distrontium cuprate (Sr2CuO3) [Immm, no. 71]; HSE06 (remark: without scattering by spins); lattice thermal conductivity along a at 300 K by the Boltzmann equation in HSE06: 6.93 W/(m K); lattice thermal conductivity along b at 300 K by the Boltzmann equation in HSE06: 9.60 W/(m K); lattice thermal conductivity along c at 300 K by the Boltzmann equation in HSE06: 8.22 W/(m K); mean lattice thermal conductivity with one isotope of each element at 300 K by the Boltzmann equation in HSE06: 8.29 W/(m K); lattice thermal conductivity in its best direction at 300 K by the Boltzmann equation in HSE06: 9.60 W/(m K)
CaNiSi2O6 [C2/c]; HSE06 (remark: without scattering by spins); lattice thermal conductivity along a at 300 K by the Boltzmann equation in HSE06: 5.88 W/(m K); lattice thermal conductivity along b at 300 K by the Boltzmann equation in HSE06: 5.36 W/(m K); lattice thermal conductivity along c at 300 K by the Boltzmann equation in HSE06: 9.60 W/(m K); mean lattice thermal conductivity with one isotope of each element at 300 K by the Boltzmann equation in HSE06: 7.06 W/(m K); lattice thermal conductivity in its best direction at 300 K by the Boltzmann equation in HSE06: 9.80 W/(m K)
O8Sn3Sr2 [P6_3mc, no. 186]; HSE06; lattice thermal conductivity along a at 300 K by the Boltzmann equation in HSE06: 5.95 W/(m K); lattice thermal conductivity along b at 300 K by the Boltzmann equation in HSE06: 5.95 W/(m K); lattice thermal conductivity along c at 300 K by the Boltzmann equation in HSE06: 4.32 W/(m K); free path beyond which half of the heat is carried at 300 K by the Boltzmann equation in HSE06: 45.8 nm; mean lattice thermal conductivity with one isotope of each element at 300 K by the Boltzmann equation in HSE06: 5.44 W/(m K); share of the heat-carrying phonons' scattering that is by four-phonon collisions at 300 K by the Boltzmann equation in HSE06: 2.9 %
InAlP2 [P-4m2]; HSE06; lattice thermal conductivity along a at 300 K by the Boltzmann equation in HSE06: 44.04 W/(m K); lattice thermal conductivity along b at 300 K by the Boltzmann equation in HSE06: 44.04 W/(m K); lattice thermal conductivity along c at 300 K by the Boltzmann equation in HSE06: 30.33 W/(m K); free path beyond which half of the heat is carried at 300 K by the Boltzmann equation in HSE06: 347.1 nm; mean lattice thermal conductivity with one isotope of each element at 300 K by the Boltzmann equation in HSE06: 39.58 W/(m K); share of the heat-carrying phonons' scattering that is by four-phonon collisions at 300 K by the Boltzmann equation in HSE06: 7.5 %
yttrium carbodiimide (Y2(CN2)3) [R-3c, no. 167]; HSE06; lattice thermal conductivity along a at 300 K by the Boltzmann equation in HSE06: 2.76 W/(m K); lattice thermal conductivity along b at 300 K by the Boltzmann equation in HSE06: 2.76 W/(m K); lattice thermal conductivity along c at 300 K by the Boltzmann equation in HSE06: 4.74 W/(m K); free path beyond which half of the heat is carried at 300 K by the Boltzmann equation in HSE06: 20.7 nm; mean lattice thermal conductivity with one isotope of each element at 300 K by the Boltzmann equation in HSE06: 3.42 W/(m K); share of the heat-carrying phonons' scattering that is by four-phonon collisions at 300 K by the Boltzmann equation in HSE06: 41.7 %
SrTa2O6 [Pbcn]; HSE06; lattice thermal conductivity along a at 300 K by the Boltzmann equation in HSE06: 2.65 W/(m K); lattice thermal conductivity along b at 300 K by the Boltzmann equation in HSE06: 2.36 W/(m K); lattice thermal conductivity along c at 300 K by the Boltzmann equation in HSE06: 5.15 W/(m K); free path beyond which half of the heat is carried at 300 K by the Boltzmann equation in HSE06: 24.3 nm; mean lattice thermal conductivity with one isotope of each element at 300 K by the Boltzmann equation in HSE06: 3.42 W/(m K); share of the heat-carrying phonons' scattering that is by four-phonon collisions at 300 K by the Boltzmann equation in HSE06: 6.0 %
BBa3O3P [P6_3/mmc, no. 194]; HSE06; lattice thermal conductivity along a at 300 K by the Boltzmann equation in HSE06: 1.58 W/(m K); lattice thermal conductivity along b at 300 K by the Boltzmann equation in HSE06: 1.58 W/(m K); lattice thermal conductivity along c at 300 K by the Boltzmann equation in HSE06: 1.38 W/(m K); free path beyond which half of the heat is carried at 300 K by the Boltzmann equation in HSE06: 29.0 nm; mean lattice thermal conductivity with one isotope of each element at 300 K by the Boltzmann equation in HSE06: 1.54 W/(m K); share of the heat-carrying phonons' scattering that is by four-phonon collisions at 300 K by the Boltzmann equation in HSE06: 11.1 %
AgCuSnTe4Zn [I-4, no. 82]; HSE06 (remark: k-mesh untested); lattice thermal conductivity along a at 300 K by the Boltzmann equation in HSE06: 3.73 W/(m K); lattice thermal conductivity along b at 300 K by the Boltzmann equation in HSE06: 3.73 W/(m K); lattice thermal conductivity along c at 300 K by the Boltzmann equation in HSE06: 2.91 W/(m K); mean lattice thermal conductivity with one isotope of each element at 300 K by the Boltzmann equation in HSE06: 3.49 W/(m K); lattice thermal conductivity in its best direction at 300 K by the Boltzmann equation in HSE06: 3.73 W/(m K)
ordered Sc0.25Al0.75N [Cm, no. 8]; HSE06; lattice thermal conductivity along a at 300 K by the Boltzmann equation in HSE06: 77.06 W/(m K); lattice thermal conductivity along b at 300 K by the Boltzmann equation in HSE06: 107.35 W/(m K); lattice thermal conductivity along c at 300 K by the Boltzmann equation in HSE06: 73.46 W/(m K); free path beyond which half of the heat is carried at 300 K by the Boltzmann equation in HSE06: 126.9 nm; mean lattice thermal conductivity with one isotope of each element at 300 K by the Boltzmann equation in HSE06: 85.26 W/(m K); share of the heat-carrying phonons' scattering that is by four-phonon collisions at 300 K by the Boltzmann equation in HSE06: 2.0 %
GeHfO5Sr [C2/c, no. 15]; HSE06; lattice thermal conductivity along a at 300 K by the Boltzmann equation in HSE06: 3.04 W/(m K); lattice thermal conductivity along b at 300 K by the Boltzmann equation in HSE06: 2.54 W/(m K); lattice thermal conductivity along c at 300 K by the Boltzmann equation in HSE06: 2.70 W/(m K); free path beyond which half of the heat is carried at 300 K by the Boltzmann equation in HSE06: 11.0 nm; mean lattice thermal conductivity with one isotope of each element at 300 K by the Boltzmann equation in HSE06: 2.95 W/(m K); share of the heat-carrying phonons' scattering that is by four-phonon collisions at 300 K by the Boltzmann equation in HSE06: 12.8 %
ordered Mg0.25Cd0.5Zn0.25Te [I-4, no. 82]; HSE06; lattice thermal conductivity along a at 300 K by the Boltzmann equation in HSE06: 5.45 W/(m K); lattice thermal conductivity along b at 300 K by the Boltzmann equation in HSE06: 5.45 W/(m K); lattice thermal conductivity along c at 300 K by the Boltzmann equation in HSE06: 5.24 W/(m K); free path beyond which half of the heat is carried at 300 K by the Boltzmann equation in HSE06: 185.8 nm; mean lattice thermal conductivity with one isotope of each element at 300 K by the Boltzmann equation in HSE06: 5.47 W/(m K); share of the heat-carrying phonons' scattering that is by four-phonon collisions at 300 K by the Boltzmann equation in HSE06: 17.3 %
Al3CuP2Se2 [P-4m2, no. 115]; HSE06; lattice thermal conductivity along a at 300 K by the Boltzmann equation in HSE06: 10.73 W/(m K); lattice thermal conductivity along b at 300 K by the Boltzmann equation in HSE06: 10.73 W/(m K); lattice thermal conductivity along c at 300 K by the Boltzmann equation in HSE06: 4.19 W/(m K); free path beyond which half of the heat is carried at 300 K by the Boltzmann equation in HSE06: 50.6 nm; mean lattice thermal conductivity with one isotope of each element at 300 K by the Boltzmann equation in HSE06: 8.68 W/(m K); share of the heat-carrying phonons' scattering that is by four-phonon collisions at 300 K by the Boltzmann equation in HSE06: 14.6 %
CuNbO3 [C2/m, no. 12]; HSE06; lattice thermal conductivity along a at 300 K by the Boltzmann equation in HSE06: 2.75 W/(m K); lattice thermal conductivity along b at 300 K by the Boltzmann equation in HSE06: 2.07 W/(m K); lattice thermal conductivity along c at 300 K by the Boltzmann equation in HSE06: 3.12 W/(m K); free path beyond which half of the heat is carried at 300 K by the Boltzmann equation in HSE06: 26.5 nm; mean lattice thermal conductivity with one isotope of each element at 300 K by the Boltzmann equation in HSE06: 2.69 W/(m K); share of the heat-carrying phonons' scattering that is by four-phonon collisions at 300 K by the Boltzmann equation in HSE06: 14.0 %
Cd2MgTe3 [Cc, no. 9]; HSE06; lattice thermal conductivity along a at 300 K by the Boltzmann equation in HSE06: 4.79 W/(m K); lattice thermal conductivity along b at 300 K by the Boltzmann equation in HSE06: 4.36 W/(m K); lattice thermal conductivity along c at 300 K by the Boltzmann equation in HSE06: 4.80 W/(m K); free path beyond which half of the heat is carried at 300 K by the Boltzmann equation in HSE06: 219.7 nm; mean lattice thermal conductivity with one isotope of each element at 300 K by the Boltzmann equation in HSE06: 4.67 W/(m K); share of the heat-carrying phonons' scattering that is by four-phonon collisions at 300 K by the Boltzmann equation in HSE06: 20.0 %
Gd2O5Zr [Cmcm, no. 63]; HSE06 (remark: without scattering by spins); lattice thermal conductivity along a at 300 K by the Boltzmann equation in HSE06: 9.99 W/(m K); lattice thermal conductivity along b at 300 K by the Boltzmann equation in HSE06: 7.04 W/(m K); lattice thermal conductivity along c at 300 K by the Boltzmann equation in HSE06: 11.35 W/(m K); mean lattice thermal conductivity with one isotope of each element at 300 K by the Boltzmann equation in HSE06: 9.52 W/(m K); lattice thermal conductivity in its best direction at 300 K by the Boltzmann equation in HSE06: 11.35 W/(m K)
PtVO4 [I41md]; HSE06 (remark: without scattering by spins); lattice thermal conductivity along a at 300 K by the Boltzmann equation in HSE06: 18.72 W/(m K); lattice thermal conductivity along b at 300 K by the Boltzmann equation in HSE06: 18.72 W/(m K); lattice thermal conductivity along c at 300 K by the Boltzmann equation in HSE06: 28.15 W/(m K); mean lattice thermal conductivity with one isotope of each element at 300 K by the Boltzmann equation in HSE06: 21.92 W/(m K); lattice thermal conductivity in its best direction at 300 K by the Boltzmann equation in HSE06: 28.15 W/(m K)
In3Ru [P4_2/mnm, no. 136]; HSE06; lattice thermal conductivity along a at 300 K by the Boltzmann equation in HSE06: 4.54 W/(m K); lattice thermal conductivity along b at 300 K by the Boltzmann equation in HSE06: 4.54 W/(m K); lattice thermal conductivity along c at 300 K by the Boltzmann equation in HSE06: 3.77 W/(m K); free path beyond which half of the heat is carried at 300 K by the Boltzmann equation in HSE06: 54.4 nm; mean lattice thermal conductivity with one isotope of each element at 300 K by the Boltzmann equation in HSE06: 4.30 W/(m K); share of the heat-carrying phonons' scattering that is by four-phonon collisions at 300 K by the Boltzmann equation in HSE06: 4.7 %; vs experimental value: thermal conductivity 5.5 W/(m K) (300 K, less the electrons' part, lattice part)
Mg2O3Sr [Immm, no. 71]; HSE06; lattice thermal conductivity along a at 300 K by the Boltzmann equation in HSE06: 9.56 W/(m K); lattice thermal conductivity along b at 300 K by the Boltzmann equation in HSE06: 12.64 W/(m K); lattice thermal conductivity along c at 300 K by the Boltzmann equation in HSE06: 8.67 W/(m K); free path beyond which half of the heat is carried at 300 K by the Boltzmann equation in HSE06: 9.8 nm; mean lattice thermal conductivity with one isotope of each element at 300 K by the Boltzmann equation in HSE06: 10.51 W/(m K); share of the heat-carrying phonons' scattering that is by four-phonon collisions at 300 K by the Boltzmann equation in HSE06: 10.2 %
ordered In0.5Al0.5BO3 [R-3, no. 148]; HSE06; lattice thermal conductivity along a at 300 K by the Boltzmann equation in HSE06: 18.69 W/(m K); lattice thermal conductivity along b at 300 K by the Boltzmann equation in HSE06: 18.69 W/(m K); lattice thermal conductivity along c at 300 K by the Boltzmann equation in HSE06: 15.84 W/(m K); free path beyond which half of the heat is carried at 300 K by the Boltzmann equation in HSE06: 67.0 nm; mean lattice thermal conductivity with one isotope of each element at 300 K by the Boltzmann equation in HSE06: 17.91 W/(m K); share of the heat-carrying phonons' scattering that is by four-phonon collisions at 300 K by the Boltzmann equation in HSE06: 3.0 %
wolframite-type ScNbO4 [P2/c]; HSE06; lattice thermal conductivity along a at 300 K by the Boltzmann equation in HSE06: 8.80 W/(m K); lattice thermal conductivity along b at 300 K by the Boltzmann equation in HSE06: 5.90 W/(m K); lattice thermal conductivity along c at 300 K by the Boltzmann equation in HSE06: 10.81 W/(m K); free path beyond which half of the heat is carried at 300 K by the Boltzmann equation in HSE06: 24.1 nm; mean lattice thermal conductivity with one isotope of each element at 300 K by the Boltzmann equation in HSE06: 8.51 W/(m K); share of the heat-carrying phonons' scattering that is by four-phonon collisions at 300 K by the Boltzmann equation in HSE06: 3.9 %
Cu3Nb2O8 [P-1, no. 2]; HSE06 (remark: without scattering by spins); lattice thermal conductivity along a at 300 K by the Boltzmann equation in HSE06: 7.97 W/(m K); lattice thermal conductivity along b at 300 K by the Boltzmann equation in HSE06: 7.66 W/(m K); lattice thermal conductivity along c at 300 K by the Boltzmann equation in HSE06: 4.83 W/(m K); mean lattice thermal conductivity with one isotope of each element at 300 K by the Boltzmann equation in HSE06: 6.62 W/(m K); lattice thermal conductivity in its best direction at 300 K by the Boltzmann equation in HSE06: 8.96 W/(m K); vs experimental value: thermal conductivity 6.1 W/(m K) (polycrystal, 95% dense, 295 K, xenon flash)
chalcopyrite-type zinc silicon phosphide; HSE06; lattice thermal conductivity along a at 300 K by the Boltzmann equation in HSE06: 27.21 W/(m K); lattice thermal conductivity along b at 300 K by the Boltzmann equation in HSE06: 27.21 W/(m K); lattice thermal conductivity along c at 300 K by the Boltzmann equation in HSE06: 27.99 W/(m K); free path beyond which half of the heat is carried at 300 K by the Boltzmann equation in HSE06: 518.9 nm; mean lattice thermal conductivity with one isotope of each element at 300 K by the Boltzmann equation in HSE06: 28.47 W/(m K); share of the heat-carrying phonons' scattering that is by four-phonon collisions at 300 K by the Boltzmann equation in HSE06: 6.0 %
KPt2S3 [R-3m]; HSE06; lattice thermal conductivity along a at 300 K by the Boltzmann equation in HSE06: 4.24 W/(m K); lattice thermal conductivity along b at 300 K by the Boltzmann equation in HSE06: 4.24 W/(m K); lattice thermal conductivity along c at 300 K by the Boltzmann equation in HSE06: 0.51 W/(m K); free path beyond which half of the heat is carried at 300 K by the Boltzmann equation in HSE06: 28.3 nm; mean lattice thermal conductivity with one isotope of each element at 300 K by the Boltzmann equation in HSE06: 3.04 W/(m K); share of the heat-carrying phonons' scattering that is by four-phonon collisions at 300 K by the Boltzmann equation in HSE06: 13.7 %
inverse spinel cadmium stannate [Imma, no. 74]; HSE06; lattice thermal conductivity along a at 300 K by the Boltzmann equation in HSE06: 8.07 W/(m K); lattice thermal conductivity along b at 300 K by the Boltzmann equation in HSE06: 10.68 W/(m K); lattice thermal conductivity along c at 300 K by the Boltzmann equation in HSE06: 8.85 W/(m K); free path beyond which half of the heat is carried at 300 K by the Boltzmann equation in HSE06: 90.9 nm; mean lattice thermal conductivity with one isotope of each element at 300 K by the Boltzmann equation in HSE06: 9.34 W/(m K); share of the heat-carrying phonons' scattering that is by four-phonon collisions at 300 K by the Boltzmann equation in HSE06: 6.0 %
ordered Sn0.25Ge0.5Si0.25 [I-42d, no. 122]; HSE06; lattice thermal conductivity along a at 300 K by the Boltzmann equation in HSE06: 31.46 W/(m K); lattice thermal conductivity along b at 300 K by the Boltzmann equation in HSE06: 31.46 W/(m K); lattice thermal conductivity along c at 300 K by the Boltzmann equation in HSE06: 27.20 W/(m K); free path beyond which half of the heat is carried at 300 K by the Boltzmann equation in HSE06: 450.1 nm; mean lattice thermal conductivity with one isotope of each element at 300 K by the Boltzmann equation in HSE06: 34.40 W/(m K); share of the heat-carrying phonons' scattering that is by four-phonon collisions at 300 K by the Boltzmann equation in HSE06: 8.2 %
zinc metasilicate (ZnSiO3) [Cmme, no. 67]; HSE06; lattice thermal conductivity along a at 300 K by the Boltzmann equation in HSE06: 7.62 W/(m K); lattice thermal conductivity along b at 300 K by the Boltzmann equation in HSE06: 3.21 W/(m K); lattice thermal conductivity along c at 300 K by the Boltzmann equation in HSE06: 2.56 W/(m K); free path beyond which half of the heat is carried at 300 K by the Boltzmann equation in HSE06: 6.1 nm; mean lattice thermal conductivity with one isotope of each element at 300 K by the Boltzmann equation in HSE06: 4.50 W/(m K); share of the heat-carrying phonons' scattering that is by four-phonon collisions at 300 K by the Boltzmann equation in HSE06: 31.0 %
O8Sb3Ta [Pc, no. 7]; HSE06; lattice thermal conductivity along a at 300 K by the Boltzmann equation in HSE06: 2.66 W/(m K); lattice thermal conductivity along b at 300 K by the Boltzmann equation in HSE06: 4.11 W/(m K); lattice thermal conductivity along c at 300 K by the Boltzmann equation in HSE06: 3.20 W/(m K); free path beyond which half of the heat is carried at 300 K by the Boltzmann equation in HSE06: 13.5 nm; mean lattice thermal conductivity with one isotope of each element at 300 K by the Boltzmann equation in HSE06: 3.36 W/(m K); share of the heat-carrying phonons' scattering that is by four-phonon collisions at 300 K by the Boltzmann equation in HSE06: 10.9 %
pyrite-type MgSe2 [Pa-3, no. 205]; HSE06; lattice thermal conductivity along a at 300 K by the Boltzmann equation in HSE06: 6.40 W/(m K); lattice thermal conductivity along b at 300 K by the Boltzmann equation in HSE06: 6.40 W/(m K); lattice thermal conductivity along c at 300 K by the Boltzmann equation in HSE06: 6.40 W/(m K); free path beyond which half of the heat is carried at 300 K by the Boltzmann equation in HSE06: 36.0 nm; mean lattice thermal conductivity with one isotope of each element at 300 K by the Boltzmann equation in HSE06: 6.81 W/(m K); share of the heat-carrying phonons' scattering that is by four-phonon collisions in HSE06 at 300 K: 8.9 %
dolomite-type SrSn(BO3)2 [R-3]; HSE06; lattice thermal conductivity along a at 300 K by the Boltzmann equation in HSE06: 8.95 W/(m K); lattice thermal conductivity along b at 300 K by the Boltzmann equation in HSE06: 8.95 W/(m K); lattice thermal conductivity along c at 300 K by the Boltzmann equation in HSE06: 5.39 W/(m K); free path beyond which half of the heat is carried at 300 K by the Boltzmann equation in HSE06: 43.0 nm; mean lattice thermal conductivity with one isotope of each element at 300 K by the Boltzmann equation in HSE06: 7.86 W/(m K); share of the heat-carrying phonons' scattering that is by four-phonon collisions at 300 K by the Boltzmann equation in HSE06: 6.5 %
BeGeAs2 [I-42d]; HSE06; lattice thermal conductivity along a at 300 K by the Boltzmann equation in HSE06: 50.98 W/(m K); lattice thermal conductivity along b at 300 K by the Boltzmann equation in HSE06: 50.98 W/(m K); lattice thermal conductivity along c at 300 K by the Boltzmann equation in HSE06: 49.99 W/(m K); free path beyond which half of the heat is carried at 300 K by the Boltzmann equation in HSE06: 513.6 nm; mean lattice thermal conductivity with one isotope of each element at 300 K by the Boltzmann equation in HSE06: 53.54 W/(m K); share of the heat-carrying phonons' scattering that is by four-phonon collisions at 300 K by the Boltzmann equation in HSE06: 6.0 %
N2O3Zr3 [Cmcm, no. 63]; HSE06; lattice thermal conductivity along a at 300 K by the Boltzmann equation in HSE06: 16.37 W/(m K); lattice thermal conductivity along b at 300 K by the Boltzmann equation in HSE06: 12.77 W/(m K); lattice thermal conductivity along c at 300 K by the Boltzmann equation in HSE06: 17.90 W/(m K); free path beyond which half of the heat is carried at 300 K by the Boltzmann equation in HSE06: 92.9 nm; mean lattice thermal conductivity with one isotope of each element at 300 K by the Boltzmann equation in HSE06: 15.86 W/(m K); share of the heat-carrying phonons' scattering that is by four-phonon collisions at 300 K by the Boltzmann equation in HSE06: 4.0 %
ordered Hg0.5Zn0.5Se0.5S0.5 [R3m, no. 160]; HSE06; lattice thermal conductivity along a at 300 K by the Boltzmann equation in HSE06: 3.79 W/(m K); lattice thermal conductivity along b at 300 K by the Boltzmann equation in HSE06: 3.79 W/(m K); lattice thermal conductivity along c at 300 K by the Boltzmann equation in HSE06: 2.95 W/(m K); free path beyond which half of the heat is carried at 300 K by the Boltzmann equation in HSE06: 47.4 nm; mean lattice thermal conductivity with one isotope of each element at 300 K by the Boltzmann equation in HSE06: 3.56 W/(m K); share of the heat-carrying phonons' scattering that is by four-phonon collisions at 300 K by the Boltzmann equation in HSE06: 26.0 %